Relaxed structures from a DFT study of AlAs (F-43m) with Sn on 1.56% of the Al sites (3.4×10²⁰ cm⁻³); periodic array of neutral dopants, at the undoped r2SCAN lattice

They can include metastable forms, forms that only their symmetry keeps from distorting, and reference structures, such as a clean host or a free molecule. Many lattices were held, and may come from another functional.

A doped cell (63 Al, 64 As and 1 Sn atoms), relaxed in r2SCAN on the undoped crystal's lattice:
128
Lattice="0 11.3574 11.3574 11.3574 0 11.3574 11.3574 11.3574 0" pbc="T T T"
Sn 0 0 0
As 4.272 4.272 1.427
As 7.086 7.086 1.427
As 1.515 1.515 1.515
As 9.842 9.842 1.515
As 4.272 1.427 4.272
As 1.427 4.272 4.272
As 7.099 4.259 4.259
As 4.259 7.099 4.259
As 9.93 7.086 4.272
As 7.086 9.93 4.272
As 12.777 9.938 4.264
As 9.938 12.777 4.264
Al 5.679 5.679 5.679
Al 8.52 8.52 5.686
Al 11.357 11.357 5.684
Al 14.195 14.195 5.686
As 7.086 1.427 7.086
As 4.259 4.259 7.099
As 9.93 4.272 7.086
As 1.427 7.086 7.086
As 7.099 7.099 7.099
As 12.779 7.1 7.1
As 4.272 9.93 7.086
As 9.939 9.939 7.101
As 15.615 9.936 7.1
As 7.1 12.779 7.1
As 12.776 12.776 7.101
As 9.936 15.615 7.1
Al 8.52 5.686 8.52
Al 5.686 8.52 8.52
Al 11.359 8.519 8.519
Al 8.519 11.359 8.519
Al 14.196 11.355 8.519
Al 11.355 14.196 8.519
Al 17.029 14.195 8.52
Al 14.195 17.029 8.52
As 9.842 1.515 9.842
As 1.515 9.842 9.842
As 7.086 4.272 9.93
As 12.777 4.264 9.938
As 4.272 7.086 9.93
As 9.939 7.101 9.939
As 15.615 7.1 9.936
As 7.101 9.939 9.939
As 12.776 9.939 9.939
As 18.451 9.938 9.938
As 4.264 12.777 9.938
As 9.939 12.776 9.939
As 15.614 12.776 9.939
As 7.1 15.615 9.936
As 12.776 15.614 9.939
As 9.938 18.451 9.938
Al 11.357 5.684 11.357
Al 8.519 8.519 11.359
Al 14.196 8.519 11.355
Al 5.684 11.357 11.357
Al 11.357 11.357 11.357
Al 17.03 11.357 11.357
Al 8.519 14.196 11.355
Al 14.196 14.196 11.359
Al 19.839 14.234 11.374
Al 11.357 17.03 11.357
Al 17.036 17.036 11.365
Al 14.234 19.839 11.374
As 9.938 4.264 12.777
As 7.1 7.1 12.779
As 12.776 7.101 12.776
As 4.264 9.938 12.777
As 9.939 9.939 12.776
As 15.614 9.939 12.776
As 7.101 12.776 12.776
As 12.776 12.776 12.776
As 18.451 12.777 12.777
As 9.939 15.614 12.776
As 15.615 15.615 12.779
As 12.777 18.451 12.777
Al 14.195 5.686 14.195
Al 11.355 8.519 14.196
Al 17.029 8.52 14.195
Al 8.519 11.355 14.196
Al 14.196 11.359 14.196
Al 19.839 11.374 14.234
Al 5.686 14.195 14.195
Al 11.359 14.196 14.196
Al 17.033 14.2 14.2
Al 22.698 14.234 14.234
Al 8.52 17.029 14.195
Al 14.2 17.033 14.2
Al 19.872 17.039 14.2
Al 11.374 19.839 14.234
Al 17.039 19.872 14.2
Al 14.234 22.698 14.234
As 9.936 7.1 15.615
As 7.1 9.936 15.615
As 12.776 9.939 15.614
As 9.939 12.776 15.614
As 15.615 12.779 15.615
As 12.779 15.615 15.615
As 18.456 15.616 15.616
As 15.616 18.456 15.616
Al 14.195 8.52 17.029
Al 11.357 11.357 17.03
Al 17.036 11.365 17.036
Al 8.52 14.195 17.029
Al 14.2 14.2 17.033
Al 19.872 14.2 17.039
Al 11.365 17.036 17.036
Al 17.036 17.036 17.036
Al 22.707 17.036 17.036
Al 14.2 19.872 17.039
Al 19.872 19.872 17.033
Al 17.036 22.707 17.036
As 9.938 9.938 18.451
As 12.777 12.777 18.451
As 15.616 15.616 18.456
As 18.456 18.456 18.456
Al 14.234 11.374 19.839
Al 11.374 14.234 19.839
Al 22.698 19.839 19.839
Al 19.839 22.698 19.839
Al 17.039 14.2 19.872
Al 14.2 17.039 19.872
Al 19.872 17.033 19.872
Al 17.033 19.872 19.872
Al 14.234 14.234 22.698
Al 17.036 17.036 22.707
Al 19.839 19.839 22.698
